compound	space group	case	theory	remark	result	experimental value
3R-MoS2	R3m	sheet, 2 layers	hybrid DFT (HSE06)	doubtful: the step to a band edge, which was taken from another method's bands, may not hold here	valence band maximum below the vacuum level 5.8 eV	MoS2 (2H monolayer, P63/mmc): ionisation energy 6.02 eV (monolayer, UPS)
monoclinic B3N2P	Cm	C_N defect (site 1 of 4), site fraction 1/12	DFT (PBEsol)	-	lattice parameter along the a axis 10.17 angstrom; lattice parameter b 2.740 angstrom; cell length c 6.809 angstrom; doped-site bond distance d_avg, averaged over the 4 nearest neighbours 1.621 angstrom; change in cell volume per atom 0.028 %	-
In4SbP3	P-43m	Ge substituting for Sb, 1 in 4	DFT (r2SCAN)	-	lattice parameter along the a axis 6.040 angstrom; doped-site bond distance d_avg, averaged over the 4 nearest neighbours 2.574 angstrom; change in cell volume per atom -1.343 %	-
Ca2TiSnO6	R3	-	PBEsol+U	doubtful	harmonic mean of the directional hole effective masses 2.386 m_0	-
δ-hafnium nitride	-	B_i^{×} defect, 54-atom supercell	DFT (PBEsol)	-	DOS near EF (about ±0.4 eV) 0.260 states/eV per atom	-
rhombohedral Ca4In4SbAs3	R3m	-	DFT (PBEsol)	-	lattice parameter along the a axis 8.367 angstrom; cell length c 16.40 angstrom	-
rutile magnesium fluoride	P42/mnm	O_F defect, 12.5% O-doped, under -2.4% (001) epitaxial strain	DFT (PBEsol)	-	lattice parameter along the a axis 4.514 angstrom; cell length c 3.128 angstrom; doped-site bond distance d_avg, averaged over the 3 nearest neighbours 2.009 angstrom; change in cell volume per atom 0.690 %	-
alpha-gallium oxide	R-3c	(0001) slab, slab thickness = 6.7 Å	DFT-LDA	-	electron affinity (EA) 4.2 eV	Ga2O3 (C2/m): electron affinity 4 eV
rhombohedral graphite (carbon)	R-3m	2D form, 1-layer	DFT-LDA	-	work function 4.5 eV	C (graphene monolayer, P63/mmc): work function 4.4 eV (monolayer, UPS)
orthorhombic GeSi15	Amm2	V_Si^{×} defect (site 3 of 8), 32-atom supercell	DFT (r2SCAN)	-	mean outward displacement of first-shell atoms from the defect site -0.076 angstrom; maximum displacement of a host atom from its unrelaxed position 0.207 angstrom	-
gray antimony (Sb)	-	(0001) slab, slab thickness = 11.1 Å	DFT (PBEsol)	-	surface energy per unit area 0.3 J m-2	-
In4Al4P4Sb3As	R3m	Cd substituting for In (next to 3 P and 1 Sb), 1 in 8	PBEsol+D3	doubtful: it includes the strain energy of another functional's geometry	energy of substitution 0.7 eV	-
cubic intermetallic LiBeIrCu	F-43m	-	DFT (r2SCAN)	-	DOS near EF (about ±0.4 eV) 0.248 states/eV per atom	-
tetragonal hafnium oxide	P42/nmc	(100) slab, slab thickness = 10.7 Å	DFT (PBEsol)	-	valence band maximum below the vacuum level 5.7 eV	-
cubic intermetallic Au3Zn	Pm-3m	(111) slab, slab thickness = 7.0 Å	DFT (PBEsol)	-	work function 5.0 eV	-
Re2RuPtSi2	Pmn21	(100) surface, 3.9 Å film	DFT (PBE)	-	DOS near EF (about ±0.2 eV) 0.767 states/eV per atom	-
orthorhombic Ge2SeS	Pmc21	2D form, 3 layers thick	HSE06@PBE	doubtful	electron affinity (EA) 3.2 eV	-
trigonal cadmium mercury zinc sulfide (CdHgZn2S4)	P3m1	(11-20) slab, slab thickness = 5.9 Å	DFT (PBEsol)	-	electron affinity (EA) 4.0 eV	-
Si2GeC	P-4m2	-	PBE+D2	doubtful: the cell and its end members may not have kept one structure	formation energy referenced to the F-43m phases of SiGe and SiC 408.8 meV atom⁻¹	-
aluminum gallium selenide (Al3GaSe4)	-	2D form	AM05	-	effective mass of electrons 0.49 m_0	-
tetragonal intermetallic Co3Ag	I4/mmm	(100) slab, slab thickness = 3.7 Å	DFT (PBE)	-	surface energy per unit area 1.4 J m-2	-
Si4C3Ge	Pmm2	neutral Ge vacancy, 32-atom cell	DFT (r2SCAN)	-	DOS near EF (about ±0.4 eV) 0.063 states/eV per atom	-
tetragonal gadolinium ruthenium palladium silicide (GdRuPdSi2)	I-4m2	(100) slab, slab thickness = 6.1 Å	DFT (PBE)	-	net magnetization 1.4 μB/atom	-
Li2InFeO4	F222	-	DFT (PBE)	-	largest on-site spin moment 3.847 μ_B	-
hexagonal tungsten sulfoselenide	P-6m2	vanadium on the W site (next to 3 S and 3 Se), 8.33% V doping	PBE+D3(BJ)	doubtful	net magnetic moment of the simulation cell (spin only) 0.200 μ_B; largest on-site spin moment 0.103 μ_B	-
rhombohedral LiNiOS	R3m	(11-20) slab, slab thickness = 9.1 Å	DFT (PBE)	-	DOS near EF (about ±0.2 eV) 0.473 states/eV per atom	-
monoclinic indium gallium antimonide (InGa4Sb5)	Cm	H_i^{×} defect, 30-site supercell, all Δμ = 0 relative to the elemental phases	DFT (r2SCAN)	doubtful: it includes the strain energy of another functional's geometry	ΔEf 1.5 eV	-
InN	F-43m	(110) surface, 14.1 Å film	DFT (PBEsol)	-	average nearest-neighbor distance ⟨dNN⟩ 2.125 angstrom; geometric slab thickness excluding atomic radii 12.42 angstrom; shortest interatomic distance 2.054 angstrom	-
orthorhombic SrSnO3	Pnma	(100) surface, 11.6 Å film	DFT (PBE)	-	electron affinity (EA) 4.7 eV	-
cubic Na6O2BrCl	Fm-3m	V_Na^{×} defect, 40-atom supercell	DFT (r2SCAN)	-	net magnetic moment of the simulation cell (spin only) 0.995 μ_B; largest on-site spin moment 0.343 μ_B	-
SnPtS4	P2/m	-	PBE+D3(BJ)	-	cell volume per atom 20 Å3/atom	-
rhombohedral PbSnSTe	R3m	(11-20) slab, slab thickness = 8.8 Å	DFT-LDA	-	electron affinity (EA) 4.0 eV	-